First-principles data

tetradymite-type Bi2Se2Te
functional: r2SCAN+D3(BJ)
computed VBM–CBM gap: 1.0 eV
measured: Bi2Se2Te (alloy, R-3m): band gap 0.25 eV (ARPES at 10-80 K)

MoVTe4 (P-6m2)
functional: PBEsol+DMFT
largest paramagnetic-state d-shell local moment at long times: 0.761 μ_B
largest instantaneous d-electron local moment: 2.007 μ_B
mass enhancement m*/m: 1.715

Ta2TiN3 (P6_3/mmc)
functional: PET-MAD-S 1.6 (machine-learned potential)
remark: without LO-TO splitting
maximum zone-center phonon frequency (no LO-TO splitting): 548 cm^-1

calcium perrhenate (CaRe2O8) (P-3m1), on the lattice of CaMn2O8
functional: PET-OMat-S+D3(BJ) (machine-learned potential)
lowest q = 0 optical phonon frequency ν_opt (minus sign if imaginary): 51.59 cm^-1

PbSiGe6 (I-4)
functional: HSE06
E_form: 0.1 eV atom⁻¹

NaLiCuPS4 (I-4), +1.6% biaxial strain in the (001) plane, other dimensions held
functional: r2SCAN
remark: without LO-TO splitting
maximum zone-center phonon frequency (no LO-TO splitting): 511 cm^-1

InGaPAs (Pm)
functional: SevenNet-l3i5 (machine-learned potential)
E_form: -0.3 eV atom⁻¹

Ba2LaRuO6 (R-3), +1.5% biaxial strain in the (0001) plane, other dimensions held
functional: HISS
remark: not the ground state
largest local magnetic moment (spin contribution): 1.998 μ_B
strain energy: 6.831 meV atom⁻¹
average in-plane normal stress (+ tensile, − compressive): 4.563 GPa
measured: unstrained Ba2LaRuO6 (P-1): ordered moment 1.96 μB (powder, for Ru, neutron diffraction)

Ta2Nb7 (C2/m), -2% biaxial strain in the (100) plane
functional: HSE12s
computed VBM–CBM gap: 0.0 eV

C40 CrSi2 (P6222), -1% biaxial strain in the (0001) plane
functional: PBEsol
lowest q = 0 optical phonon frequency ν_opt (minus sign if imaginary): 207.3 cm^-1

Rb2SeO2F4 (I4/mmm)
functional: PBEsol
atomic volume: 18 Å^3/atom

Sr2AuO2Br (R-3m)
functional: SevenNet-l3i5 (machine-learned potential)
polycrystalline shear modulus in the Voigt-Reuss-Hill approximation: 15.88 GPa
polycrystalline Young's modulus (Hill): 42.87 GPa
C11: 76.94 GPa
C12: 41.32 GPa
C13: 29.07 GPa
C33: 76.58 GPa

AgCuGa2Te3S (Cm), -1.5% biaxial strain in the (001) plane
functional: PBEsol
strain energy: 2.290 meV atom⁻¹
average in-plane normal stress (+ tensile, − compressive): -0.955 GPa

RbCO3 (R-3c), -3.6% biaxial strain in the (11-20) plane
functional: HSE06
computed VBM–CBM gap: 0.0 eV

CsLiAu2F8 (Imm2)
functional: HISS+SOC
computed minimum direct band gap: 5.359 eV

Ir4SbAs3Se4 (R3)
functional: PBEsol
hole effective mass (harmonic mean over directions): 0.423 m₀
polycrystalline shear modulus in the Voigt-Reuss-Hill approximation: 99.22 GPa
polycrystalline Young's modulus (Hill): 248.3 GPa
highest Γ-point phonon frequency of the simulation cell: 268.1 cm^-1
E_mix (ref. IrSbSe and IrAsSe, both P213): 22.50 meV atom⁻¹
Poisson's ratio (Voigt–Reuss–Hill average): 0.251

ordered Cd0.5Zn0.5S (P-4m2)
functional: r2SCAN
orientation-averaged phonon thermal conductivity at 300 K: 14.05 W m⁻¹ K⁻¹
in-plane (⊥ c) lattice thermal conductivity at 300 K: 14.43 W m⁻¹ K⁻¹
κL along the c axis at 300 K: 13.30 W m⁻¹ K⁻¹
directionally averaged lattice thermal conductivity at 300 K without isotope scattering: 15.03 W m⁻¹ K⁻¹

TiTa2Nb3 (P4/mmm), on the lattice of TiTa2Mo3
functional: r2SCAN
remark: without LO-TO splitting
maximum zone-center phonon frequency (no LO-TO splitting): 238 cm^-1

Na2InBiIBr5 (P1)
functional: DD-r2SCANH+SOC
computed minimum direct band gap: 2.111 eV

Y2Rh3Ge (R-3m)
functional: PBEsol
DOS near EF (about ±0.4 eV): 0.530 states/eV per atom

chalcopyrite CuTlSe2
functional: PBEsol
C44: 27.26 GPa
highest Γ-point phonon frequency of the simulation cell: 202.9 cm^-1
Poisson's ratio (Voigt–Reuss–Hill average): 0.350
vL (polycrystal): 3.408 km/s
speed of sound (shear waves, polycrystal): 1.639 km/s
Debye temperature derived from elastic moduli: 187.2 K

Sr2HfZrO6 (I4/m)
functional: r2SCAN+D3(BJ)-ATM
electron effective mass: 0.67 m₀

TlMgGaCl6 (P312), on the lattice of TlMgInCl6
functional: r2SCAN
remark: without LO-TO splitting
maximum zone-center phonon frequency (no LO-TO splitting): 283 cm^-1

Ti2NiAu (P4mm)
functional: SCAN+rVV10
computed VBM–CBM gap: 0.0 eV